Calculated properties

crystal & space group & case & functional & cell volume per atom [Å^3/atom] & experimental value \\
\hline
Nd2CuO4 & I4/mmm & -0.75% biaxial strain in the (001) plane & CHGNet 0.3.0 (machine-learned potential) & 13.8 & unstrained Nd2CuO4 (I4/mmm): volume 13.57 Å³/atom (293 K, diffraction) \\